Compound	Symmetry	System	expt.	Theory	Remark	V/N [Å^3/atom]
ZnGa2STe2Se	P1	(100) biaxial strain, ε = +0.8%	-	rev-vdW-DF2	-	27.4
Pt4Se3S5	P3m1	-	-	r2SCAN+D3(BJ)	-	19.5
CuScSe2	I-42d	-	-	DFT (LDA)	-	23.2
K6O2Te	P-31m	-	-	SevenNet-l3i5 (machine-learned potential)	-	33.1
B5N2As3	R3m	-	-	SevenNet-0 (machine-learned potential)	doubtful: it relaxed to a cell whose proportions differ from the given one's by over 8%	10.4
RuAsO4	I41md	-	-	HISS	-	9.7
RbKScF5	Pmmm	-	-	PET-MAD-S 1.6 (machine-learned potential)	-	19.2
GaAl3BP5	R3m	(0001) biaxial strain, ε = -2%	-	r2SCAN+rVV10	-	18.1
Lu3BiO4Br4	I4mm	-	-	SevenNet-l3i5+D3(BJ) (machine-learned potential)	-	20.1
CaZn3S2Se2	R3m	-	-	DFT-r2SCAN	-	23.6
MgZn3STe3	Pmm2	-	-	PET-OMAD-S (machine-learned potential)	-	26.7
perovskite KZnF3	Pm-3m	-	volume = 13.29 Å³/atom (diffraction)	DFT (LDA)	-	12.5
ZrNi4Cu	F-43m	-	-	MACE-MPA-0 (machine-learned potential)	-	12.9
Na2PbI4	Cmmm	(001) biaxial strain, ε = -2.4%	-	DFT (LDA)	-	34.0
wakefieldite (YVO4)	-	(001) biaxial strain, ε = -1.5%	unstrained YVO4 (I41/amd): volume = 13.28 Å³/atom (diffraction)	CHGNet 0.3.0 (machine-learned potential)	-	13.6
BeAg2TiSe4	I-4	P = 1 GPa	-	SevenNet-0 (machine-learned potential)	-	23.6
Pt3RhCu2Al6	I4mm	(001) biaxial strain, ε = +1%	-	DFT-r2SCAN	-	13.9
YCuS2	P2/m	-	YCuS2 (Pnma): volume = 21.06 Å³/atom (diffraction)	DFT-PBEsol	-	19.6
MgHg4STe4	Imm2	-	-	PBEsol+D3(BJ)	-	31.7
AuCd-type NbPt	-	-	-	DFT-HSE06	-	16.0
RbAgH2Br4	I222	-	-	MACE-MPA-0 (machine-learned potential)	-	30.4
Ba2CaTaS6	C2/m	-	-	DFT-HSE06	-	25.6
ScAgO	P4/nmm	-	-	DFT-r2SCAN	-	15.7
Nb4V2CN5	P3m1	-	-	DFT-PBEsol	-	9.9
MgZnGa	P63/mmc	-	-	PET-OMat-S (machine-learned potential)	-	18.1
ScNbSe4	C2/m	-	-	DFT-PBEsol	-	26.7
In3AlSbN3	Pmm2	-	-	DFT-PBEsol	-	17.8
Fr2CsK3Cl6	C2/m	-	-	DFT-PBEsol	-	36.2
MgZn2Se2Te	P3m1	-	-	DFT-HSE06	-	26.3
ordered Sr0.5Ca0.5Te	R3m	-	-	DFT-PBEsol	-	33.9
BaCaNi	P21/m	-	-	DFT-HSE06	-	35.8
Mo2InC	P-6m2	-	-	SCAN	-	14.3